Computed values

Q: What does DFT (PBEsol) give for a (010) thin film of Ti2Nb2In (film thickness ~11 Å, plane indexed on the ordered lattice)?
A: The lattice parameter a is 2.890 Å, the length of lattice vector b is 13.95 Å, the mean nearest-neighbour distance is 2.699 Å and the thickness between the outermost atoms is 8.943 Å.

Q: What does hybrid DFT (HSE06) give for the V_C^{0} defect in hexagonal Ti4SnC2Se (space group P-6m2) (supercell of 32 atoms)?
A: The average DOS within approximately ±0.4 eV of the Fermi level is 0.408 states/eV per atom.

Task: estimate the DFT (PBEsol) result for MgCd3Ga5 (space group Fmm2).
Answer: bulk modulus 57 GPa

Q: What does MGGAC give for CdI2-type CaI2 (space group P-3m1)?
A: The mh* (harmonic average over directions) is 1.028 m₀.

Q: What does vdW-DF2 give for the Y_Zr defect (15-fold site) in monoclinic Zr3Pd2Zn7 (space group C2/m) (1-in-9 replacement) (remark: doubtful: it includes the strain energy of another functional's geometry)?
A: The ΔE_sub is -0.4 eV.

Q: What does MS-PBEl give for orthorhombic Cu2SiSSe2 (space group Cmc21)?
A: The computed direct band gap is 1.342 eV.

Task: estimate the DFT (r2SCAN) result for orthorhombic SnGeSi10 (space group Pmm2).
Answer: lattice parameter a 3.920 Å, length of lattice vector b 3.924 Å and length of lattice vector c 16.70 Å

Q: What does DFT (r2SCAN) give for SnSi7C8 (space group Fmm2)?
A: The formation energy per atom is -0.2 eV/atom.

Q: What does DFT (PBEsol) give for the Pt_Ag defect in 2H delafossite AgAlO2 (1-in-8 replacement)?
A: The computed largest energy gap near the Fermi level is 0.908 eV and the computed energy separation between the highest filled and lowest empty states is 0.000 eV.
In the lab, undoped AgAlO2 (β, cristobalite type) shows a band gap of 2.83 eV.

Q: What does DFT-LDA give for the (001) surface of MnNi2 (space group I41/amd) (5.4 Å film)?
A: The computed band gap is 0.0 eV.

Q: What does HSEsol give for the (11-20) surface of trigonal ordered In0.5Al1.5NP (space group P3m1) (7.0 Å thick)?
A: The IP is 5.5 eV.

Task: estimate the DFT (r2SCAN) result for Bi2SnO5 (space group Cmc21).
Answer: CBM effective mass 0.58 m₀

Task: estimate the DFT (PBEsol) result for the (100) surface of tetragonal BaNiGa3 (space group I4mm) (6.6 Å thick).
Answer: average DOS within approximately ±0.2 eV of the Fermi level 0.729 states/eV per atom

Q: What does TASK give for a 2D form of rhombohedral Sb2SSe2 (space group R-3m) (2-layer)?
A: The computed direct band gap is 0.919 eV.
When Sb2SSe2 (alloy, Pnma) is measured, the band gap is 1.25 eV (nanostructure, optical absorption).

Task: estimate the SOGGA result for the (11-20) surface of trigonal Zr2Pd3NiAl2 (space group P3m1) (10.5 Å thick) (remark: doubtful: it includes the strain energy of another functional's geometry).
Answer: specific surface energy 2.0 J m⁻²

Task: estimate the DFT (r2SCAN) result for the (100) surface of La4InTe3 (space group I4/mmm) (9.6 Å film).
Answer: workfunction 3.0 eV

Q: What does PET-OMat-S (machine-learned potential) give for the H_i^{0} defect in tetragonal SrMo2Si2C (space group P4/mmm) (24-atom simulation cell, with respect to the elemental phases)?
A: The ΔEf is 0.1 eV.

Task: estimate the r2SCAN+D3(BJ) result for the (100) surface of NbPd2 (space group I4/mmm) (6.7 Å film).
Answer: workfunction 4.4 eV

Q: What does hybrid DFT (HSE06) give for the (100) surface of orthorhombic Rh2Pt (space group Pnma) (8.1 Å thick)?
A: The workfunction is 4.5 eV.

Q: What does HSEsol give for monoclinic MgCd2Cl6 (space group C2/m)?
A: The computed band gap is 5.1 eV.

Q: What does rVV10 give for the P_N defect (next to 6 Sc) in cubic ZrSc3N4 (space group Pm-3m) (1-in-16 replacement)?
A: The average DOS within approximately ±0.4 eV of the Fermi level is 0.163 states/eV per atom.

Task: estimate the HISS+SOC result for the (11-20) surface of Ga3AlPSb3 (space group P3m1) (10.5 Å film) (remark: doubtful: this k-mesh is coarse for a metal).
Answer: IP 5.2 eV

Task: estimate the DFT (r2SCAN) result for Zr5Ga3O (space group P63/mcm).
Answer: lattice parameter a 8.041 Å and length of lattice vector c 5.710 Å

Task: estimate the DFT-LDA result for the (001) surface of Sc3Se2S (space group Immm) (11.4 Å film).
Answer: average DOS within approximately ±0.2 eV of the Fermi level 0.524 states/eV per atom